First-principles data

compound; symmetry; case; theory; computed band gap [eV]; experiment
vanadium(V) oxide arsenate; P4/nmm; -; HSE06+D3; 3.44; -
intermetallic HfMnAu4; C2/m; -; DFT (r2SCAN); 0.00; -
SrMgGe; Pnma; on the lattice of SrMgSi; DFT (r2SCAN); 0.27; -
tetragonal hafnium dioxide; -; -; DFT (PBEsol); 4.59; HfO2 (phase not stated): band gap = 5.6 eV (approximate, gate dielectric)
intermetallic MgPdZn2; P4/mmm; -; hybrid DFT (HSE06); 0.00; -
GeSSe; Cc; -; HSE12s; 3.13; -
intermetallic Mg2LaAg2; I4/mmm; -; DFT-LDA; 0.00; -
rock-salt strontium monoxide; -; ε_biax = +2.4% in the (110) plane; mTASK; 5.39; unstrained SrO (Fm-3m): band gap = 5.8 eV
intermetallic Ti2NbAl9; Fmmm; -; HSEsol; 0.00; -
Hg4ZnSe2Te3; R3m; -1% biaxial strain in the (11-20) plane; DFT (PBEsol); 0.00; -
HfZrMn4; F-43m; -1% uniaxial strain along [110]; TM; 0.00; -
NbMo2Si6 (niobium molybdenum silicide); C222; -; HSE12s; 0.00; -
Cs2AgCl7 (cesium silver chloride); I4/mmm; -; TM; 0.95; -
Sc2InN3; P-3m1; at 2 GPa; DFT (r2SCAN); 1.41; -
intermetallic Au2Pt; Immm; at the lattice parameters of Rh2Pt; DFT (r2SCAN); 0.00; -
intermetallic LiTiRhPb; F-43m; -; DD-RSH-CAM; 1.23; -
Sb3GaAlN5; R3m; -; DFT (r2SCAN); 0.00; -
alpha-bismuth iron oxide; -; ε_biax = -3% in the (0001) plane; SCAN+rVV10; 1.79; -
YAgSn2S4 (yttrium silver tin sulfide); P2/m; -; DFT-LDA; 0.42; -
GaBNP; Pmc21; on the lattice of AlBNP; hybrid DFT (HSE06); 0.97; -
K2SeS; P63mc; -; WC; 1.15; -
intermetallic YZrAl; P4/nmm; -; DFT (PBEsol); 0.00; -
intermetallic HfNiCuIn; F-43m; -; MS0; 0.00; -
BeCdSeTe; Pmm2; +1.5% strain applied along the [001] axis; LDA+SOC; 0.63; -
Zn2SSe; R3m; -; DFT (r2SCAN); 2.03; -
Sr2OI2; Ibam; ε_biax = +1% in the (100) plane; SCAN+rVV10; 3.61; -
SnSi3 (tin silicide); R3m; (0001) plane strained biaxially by +1.6%, remaining dimensions unchanged; GW (G0W0 from HSE06); 0.91; -
Ti2MoRu; Fm-3m; -; r2SCAN+rVV10+SOC; 0.00; -
C5As4; R3c; -; HSE06+D3(BJ); 2.79; -
La2Zn2GeSn; Amm2; -; HSE12s; 0.00; -
intermetallic Nb2RuMo2; I4/mmm; -; vdW-DF-cx; 0.00; -
wurtzite beryllium monoxide; -; +1% strain applied along the [11-20] axis; hybrid DFT (HSE06); 9.44; unstrained BeO (wurtzite, P63mc): band gap = 10.6 eV